According to r2SCAN+U, rhombohedral lanthanum orthoferrite has an electron mass (in the ab plane) of 19 m_e and an electron mass (along c) of 15 m_e.
At the r2SCAN+rVV10 level, SnCuSb2 [I-42d, no. 122] shows a unscreened plasma energy of free electrons of 4.27 eV, a least unscreened plasma energy over polarisations of 4.22 eV, a lowest plasmon of 14.05 eV, a sunlight absorbed by an opaque piece of 53 %, a daylight through a 10 nm film of 42 % and a width of hyperbolic range of 0.00 eV.
At the r2SCAN shifted to the HSE06 gap level, lithium hexafluorophosphate [R-3, no. 148] shows a refractive index at long wavelengths of 1.37, an electronic permittivity of 1.88, a refractive index at 589 nm of 1.37, a birefringence at long wavelengths of 0.000, a birefringence at 589 nm of 0.001 and a Abbe number of 160.
At the HSE06 level, NiCaSrF6 [P-31c, no. 163] shows a theoretical least direct gap of 6.62 eV.
According to r²SCAN, η-carbide Co2Mo4C has a volume of 12.7 Å³ per atom.
According to r²SCAN, BaMgGa2 [P21/m] has a nearest neighbours (Ga–Ga) of 2.65 Å, a nearest neighbours (Mg–Ga) of 2.75 Å and a nearest neighbours (Ba–Ga) of 3.46 Å.
According to r²SCAN, Cu12Ge3Si [P4/mmm, no. 123] has an interband ε2 (0.5 eV) of 27, an interband ε2 (0.75 eV) of 19, an interband ε2 (1 eV) of 32, an interband ε2 (1.25 eV) of 32, an interband ε2 (1.5 eV) of 17 and an interband ε2 (2 eV) of 4.4.
According to r2SCAN+rVV10, Ac2LaK3S6 [C2/m, no. 12] has a volume of 30.0 Å³ per atom.
At the r²SCAN level, Sn6MgCa [P4/mmm, no. 123] shows a bulk modulus of 50 GPa.
According to r2SCAN+rVV10, Y5Bi4Se [I4/m] has a states at Fermi level with spin-orbit coupling of 0.24 per eV per atom.
At the r²SCAN level, Mn4CsAs3 [P4/mmm, no. 123] shows a theoretical least direct gap of 0.67 eV.
Measurements on LiZnN (F-43m) find a band gap of 1.91 eV (at an unstated temperature). At the HSE06 level, half-Heusler lithium zinc nitride shows a theoretical band gap of 1.90 eV.
According to r²SCAN, GaPtRhFe [I-4m2, no. 119] has a states at Fermi level with spin-orbit coupling of 0.24 per eV per atom.
According to r2SCAN+U, Y2FeCrO6 [P21/c] has a mean electron mass of 3.60 electron masses.
At the r²SCAN level, U2Ir3Si5 [Ibam] shows a largest spin moment within a sphere of 2.25 μB and a best other order less best altermagnet of -13 meV per magnetic atom.
According to r²SCAN, ZrTmSb [I4/mmm, no. 139] has a plasma frequency of 3.40 eV, a rms Fermi velocity of 3.36 ×10⁵ m/s, a resistivity times mean free path of 16.0 ×10⁻¹⁶ Ω m², a lowest plasma frequency of 2.76 eV, a highest plasma frequency of 3.68 eV and a resistivity times mean free path along best axis of 13.8 ×10⁻¹⁶ Ω m².